[PET-OMat-S (machine-learned potential)] MgIrNiGa (F-43m): bulk elastic modulus = 151 GPa
[WC] AgSbTe2 (Cmmm): bulk elastic modulus = 66 GPa [observed: AgSbTe2 (rocksalt (B1), disordered Ag/Sb, Fm-3m): bulk modulus = 45 GPa (powder, 300 K, high-pressure X-ray diffraction)]
[PET-OMat-S (machine-learned potential)] Sr2MgCd3 (No. 8), on the lattice of Sr2MgAl3: bulk elastic modulus = 49 GPa
[DFT-PBEsol] PbCoF4 (C2/m): bulk elastic modulus = 44 GPa